Simulation summary

- HfTi2C3 (space group P-3m1): AM05 V/N 10.7 Å³/atom
- B2HfV (space group #123): r²SCAN V/N 11.9 Å³/atom
- GeSi3 (space group P-4m2): GGA-PBEsol V/N 20.6 Å³/atom
- alpha-gallium fluoride: GGA-PBEsol V/N 11.7 Å³/atom [experiment: volume = 11.77 Å³/atom (293 K, diffraction)]
- Heusler Cu2InY: PET-OMAD-S (machine-learned potential) V/N 17.5 Å³/atom [experiment: volume = 17.98 Å³/atom (diffraction)]
- calcium cyanamide (space group #166): GGA-PBEsol V/N 14.2 Å³/atom [experiment: volume = 14.54 Å³/atom (diffraction)]
- AlB2N2P (space group #156): GGA-PBEsol V/N 9.5 Å³/atom
- ordered Si0.5Ge0.5 (space group #164), [0001] axis strained uniaxially by +2.4%: GGA-PBEsol V/N 21.6 Å³/atom
- BaZn2P2 (space group I4/mmm): LDA V/N 19.8 Å³/atom [experiment: volume = 21.37 Å³/atom (diffraction)]
- LiPtIn2 (space group Fm-3m): LDA V/N 16.7 Å³/atom
- N3NbTa2 (space group #155): r²SCAN V/N 10.8 Å³/atom
- half-Heusler NbRuSb (space group F-43m): LDA V/N 18.8 Å³/atom
- ordered Sc0.5In0.5N (space group #115), ε_biax = -1% in the (001) plane: PET-OMAD-S (machine-learned potential) V/N 14.7 Å³/atom
- graphite (carbon) (space group #194), ε_biax = -1.2% in the (0001) plane: optB88-vdW V/N 8.6 Å³/atom [experiment: unstrained C (P63/mmc): volume = 8.82 Å³/atom (diffraction)]
- Al2AsGaP2 (space group #8): GGA-PBEsol V/N 21.1 Å³/atom
- Mo3Ti (space group #123): GGA-PBEsol V/N 15.2 Å³/atom